Calculated properties

With DFT (PBEsol), we obtain for Ga2AlAs3 in Imm2, #44 (under uniaxial strain of +1.6% in the [010] direction) a mean electron effective mass of 0.04 electron masses.

With PBE+D3(BJ), we obtain for Ga4TeSe2S in P3m1, #156 a lowest optical phonon at the zone centre (negative if imaginary) of 20.77 cm⁻¹.

Calculations on CuAl2-type AgIn2 (+0.8% (001) biaxial strain) with DFT (r2SCAN) (remark: doubtful: the k-mesh, or the interpolation on it, may be too coarse) yield a lattice constant a of 6.912 Å, a lattice constant c of 5.684 Å, a shortest distance from Ag to its first shell of neighbours of 2.842 Å, a longest distance from Ag to its first shell of neighbours of 2.977 Å and a strain normal to the (001) plane of -1.022 %. As measured, unstrained AgIn2 (I4/mcm) has a = 6.881, c = 5.62 Å (diffraction).

With DFT (PBEsol), we obtain for V3MoO6 in R3 (+2.4% biaxial strain in the (0001) plane) (remark: doubtful: it relaxed to a cell whose proportions differ from the given one's by over 8%) a density of states within about 0.2 eV of the Fermi level of 0.416 states/eV per atom, a spin polarisation near the Fermi level of 59.00 %, a largest spin moment on one atom of 1.242 μB, an energy relative to the unstrained cell of 8.854 meV/atom and a mean in-plane stress, positive in tension of 5.808 GPa.

Calculations on TaGe in P63/mmc, #194 (4 GPa, wurtzite starting geometry) with DFT (PBE) yield a density of states within about 0.2 eV of the Fermi level of 0.805 states/eV per atom, a mean Fermi velocity of 4.112 10⁵ m/s and an enthalpy relative to the zinc blende structure of -695.1 meV/atom.

Calculations on Mg2CdZn3Se6 in P3m1, #156 (+1% (11-20) biaxial strain) with WC yield a hole mass (harmonic mean over directions) of 0.396 m_e, an energy relative to the unstrained cell of 1.325 meV/atom and a mean in-plane stress, positive in tension of 0.836 GPa.

Calculations on LaPbAlTiO6 in P42/mmc (-3% biaxial strain in the (001) plane) with DFT-LDA yield a hole mass (harmonic mean over directions) of 0.692 m_e.

With DFT (PBEsol), we obtain for face-centered cubic cobalt metal a density of states within about 0.2 eV of the Fermi level of 1.144 states/eV per atom, a mean Fermi velocity of 3.740 10⁵ m/s, a spin polarisation near the Fermi level of -73.55 %, a shear modulus (Hill average) of 115.5 GPa, a Young's modulus (Hill average) of 299.1 GPa and an elastic constant C11 of 333.8 GPa. Measurements on it find a Young's modulus of 199.7 GPa (β (fcc), 298 K) and a C11 of 225 GPa (298 K). Measurements on Co (P63/mmc) find a shear modulus of 76.3 GPa.

With DFT (PBE), we obtain for NaLaSn2O6 in C2/m, #12 a theoretical smallest direct gap of 2.401 eV.

Calculations on WO3 in Pm-3m with DFT (PBEsol) yield a density of 7.009 g/cm³, a mean distance to the nearest neighbour of 1.901 Å, a lattice constant a of 3.801 Å and a shortest distance from W to another atom of 1.901 Å. Measurements on it find a = 3.772 Å (powder). Measurements on WO3 (P21/c) find a density of 7.16 g/cm³ (specific gravity).

Calculations on MnP-type palladium monogermanide with DFT (r2SCAN) yield a density of states within about 0.4 eV of the Fermi level of 0.269 states/eV per atom.

Calculations on NaZnP in P4/nmm, #129 with DFT-LDA yield a theoretical smallest direct gap of 0.755 eV.

Calculations on 2H-carborundum in P63mc, #186 (wurtzite-type initial configuration) with PBE+D3 yield a shear modulus (Hill average) of 193.0 GPa, a Young's modulus (Hill average) of 447.3 GPa, an elastic constant C11 of 512.1 GPa, an elastic constant C12 of 101.9 GPa and an elastic constant C13 of 47.37 GPa. Experiment gives SiC (hexagonal, P63mc) a Young's modulus of 400 GPa. Experiment gives SiC (phase not stated) a shear modulus of 168.3 GPa (298 K, sample density 3.128 g/cm3).

Calculations on a 2D slab of Sn2ZrS6 (in the unit cell of Sn2GeS6) with DFT (PBEsol) yield an ionization potential of 6.57 eV.

Calculations on LaYCo4Au4As4 in Pm, #6 (+2% [100] uniaxial strain, lateral dimensions fixed) with DFT (PBEsol) yield a mean distance to the nearest neighbour of 2.508 Å, a shortest distance from La to its first shell of neighbours of 3.044 Å and a longest distance from La to its first shell of neighbours of 3.568 Å.

Calculations on cubic disodium molybdate (under uniaxial strain of -0.5% in the [001] direction) with LAK yield a theoretical band gap of 4.84 eV. In experiments on unstrained Na2MoO4 (Fd-3m), the optical gap is 4.57 eV (absorption edge from [F(R)hv]^2 plot, UV-Vis diffuse reflectance).

With DFT-LDA, we obtain for GaSi11 in Cm, #8 (remark: doubtful) a density of states within about 0.4 eV of the Fermi level of 0.306 states/eV per atom.

Calculations on Ba2YTaF12 in C222, #21 with DFT-LDA yield a theoretical smallest direct gap of 4.447 eV.

With DFT (PBEsol), we obtain for GaAl7N8 in Pmm2 (remark: doubtful) a mean electron effective mass of 0.37 electron masses.

With DFT (PBE), we obtain for GaScO3 in Cm, #8 a mean distance from the Sc site to its first shell of neighbours of 2.061 Å.

Calculations on SnSi2Ge3 in I-4m2, #119 (+3.6% shear, axes [100] and [001]) with DFT (PBE) yield a theoretical band gap of 0.00 eV.

With MACE-MPA-0 (machine-learned potential), we obtain for Ge2SSe in Pmmn, #59 a lowest optical phonon at the zone centre (negative if imaginary) of -101.6 cm⁻¹.

Calculations on LiScAs2O7 in C2, #5 with SevenNet-0 (machine-learned potential) yield a volume of 13.0 Å³ per atom.

With DFT (PBEsol), we obtain for Nb4CN3 in P-3m1 a lattice constant a of 2.984 Å, a lattice constant c of 10.94 Å, a density of 8.379 g/cm³, a mean distance to the nearest neighbour of 2.183 Å, a shortest distance from Nb to its first shell of neighbours of 2.178 Å and a longest distance from Nb to its first shell of neighbours of 2.235 Å.

With MACE-MPA-0+D3(BJ) (machine-learned potential), we obtain for Sc2Se3 (scandium sesquiselenide) in R-3m, #166 an elastic constant C44 of 12.03 GPa and a Poisson's ratio (Hill average) of 0.213.

With SCAN, we obtain for Ti2CCd MAX phase a theoretical band gap of 0.00 eV.

Calculations on tetragonal calcium tungsten oxide with DFT (PBE) yield a volume of 13.4 Å³ per atom. In the lab, CaWO4 (I41/a) shows a volume of 13.02 Å³/atom (298 K, diffraction).

Calculations on Pd5CoSi2Ge in Amm2, #38 with DFT (PBE) yield a density of states within about 0.2 eV of the Fermi level of 0.454 states/eV per atom.

Calculations on CaZn3O4 in Amm2, #38 (-2% (010) biaxial strain) with DFT (PBEsol) yield a mean electron effective mass of 0.24 electron masses.

With DFT (PBE), we obtain for RuFe3Si4 in R3, #146 (remark: doubtful: the gap is so narrow that the bands may be crossed or inverted) a theoretical smallest direct gap of 0.183 eV.

With WC, we obtain for Mn4Ga3Al in Pmmm, #47 a net magnetic moment of 1.18 μB per atom.

With PET-OMAD-S (machine-learned potential), we obtain for TaNb5C2N4 in C2/m, #12 (+1.6% (010) biaxial strain) a volume of 10.9 Å³ per atom.